Calculated properties

BiGe$_{2}$SbS$_{5}$, isolated sheet, ε$_{biax}$ = +0.75% in plane; DFT (PBEsol) (remark: doubtful); EA: 5.12 eV
ScGa2BN4 [Pm]; SevenNet-0 (machine-learned potential); V/N: 10.8 Å³ per atom
Ge$_{2}$Al$_{2}$Te$_{5}$ [P-3m1]; DFT-LDA; bulk elastic modulus: 40 GPa
ordered ZnGe$_{0.5}$Si$_{0.5}$N$_{2}$ [P2$_{1}$], +0.5% (001) biaxial strain; DFT (PBE); V/N: 11.3 Å³ per atom
BaPb2Zr3O9 [Amm2]; DFT (PBE); harmonic mean of the directional hole effective masses: 1.784 m₀
Ti2AgZn [P4/mmm]; MACE-MPA-0 (machine-learned potential); G$_{VRH}$: 43.19 GPa; Young's modulus (Voigt–Reuss–Hill average): 115.4 GPa; elastic stiffness constant C$_{11}$: 154.6 GPa; elastic stiffness constant C$_{12}$: 83.97 GPa; elastic stiffness constant C$_{13}$: 105.2 GPa; elastic stiffness constant C$_{33}$: 158.3 GPa
Hf$_{3}$ScN$_{4}$ [Pm-3m]; r2SCAN meta-GGA; V/N: 11.4 Å³ per atom
ordered Cs$_{0.5}$Rb$_{0.5}$AgF$_{3}$ [I422]; r2SCAN meta-GGA; V/N: 17.0 Å³ per atom
GePdNi$_{2}$Si$_{4}$ [Pm]; DFT (PBE); density of states N(E) averaged over approximately E$_{F}$ ± 0.2 eV: 0.366 states/eV per atom
SnO$_{2}$ [Fd-3m]; revPBE; calculated band gap: 1.28 eV; vs measured: SnO2 (rutile, P42/mnm): band gap 3.7 eV
ordered Ge$_{0.5}$Sn$_{0.5}$O$_{2}$ [F-43m]; MACE-MPA-0 (machine-learned potential); V/N: 25.5 Å³ per atom
ordered Ga$_{0.125}$Al$_{0.875}$As [P-4m2], +1% (001) biaxial strain; DFT (PBE); E$_{strain}$: 1.531 meV per atom; average in-plane normal stress (+ tensile, − compressive): 1.036 GPa
YTaO$_{4}$ [P2$_{1}$]; CHGNet 0.3.0 (machine-learned potential); V/N: 12.3 Å³ per atom; vs measured: YTaO4 (P2/c): volume 12.21 Å³/atom (diffraction)
NiCu$_{2}$ [Fm-3m]; DFT (PBEsol); density: 7.886 g/cm³; mean nearest-neighbor separation: 2.333 angstrom; cell length a: 5.389 angstrom; mean Cu-site bond distance (CN = 4): 2.333 angstrom
ordered Sn$_{0.5}$Si$_{0.5}$O$_{2}$ [Pmn2$_{1}$], +1.5% (100) biaxial strain; GLLB-SC; calculated E$_{g}$ (direct): 3.999 eV
Pt3Se4Te2 [C2/m], at 1.5 GPa; PET-OMat-S (machine-learned potential); V/N: 22.5 Å³ per atom
ordered Ga$_{0.5}$Al$_{0.5}$P [P3m1]; GFN1-xTB (tight binding); V/N: 21.9 Å³ per atom
CdHgBeTe$_{3}$ [P3m1], -0.75% uniaxial deformation along [1-100]; RPBE; electron band mass: 0.07 m₀
2H-SnS$_{2}$; HSE06@PBE; calculated E$_{g}$ (direct): 2.593 eV; vs measured: smallest direct gap 2.88 eV (CdI2 type, single crystal, forbidden direct transitions, optical absorption)
BaSnHf2O6 [P4/mmm]; MACE-MPA-0 (machine-learned potential) (remark: without LO-TO splitting); top zone-centre optical mode: 741 cm⁻¹
ReO3-type WO$_{3}$, ε$_{biax}$ = -3% in the (110) plane, all other strains zero; DFT (PBE); calculated E$_{g}$ (direct): 1.615 eV; vs measured: unstrained WO3 (P21/c): smallest direct gap 3.5 eV (direct optical gap, photoelectrochemical)
ordered Hf$_{0.25}$Zr$_{0.5}$Ti$_{0.25}$N [Pmm2], +1.5% strain along [100], no Poisson relaxation; PW91; density of states N(E) averaged over approximately E$_{F}$ ± 0.2 eV: 0.380 states/eV per atom
ordered ScSbS$_{1.5}$Se$_{1.5}$ [R3m], P = 1 GPa; r2SCAN meta-GGA; electron band mass: 0.83 m₀
PbSe$_{2}$O$_{5}$ [P2$_{1}$/c]; DFT (PBEsol) (remark: doubtful); electron band mass: 1.85 m₀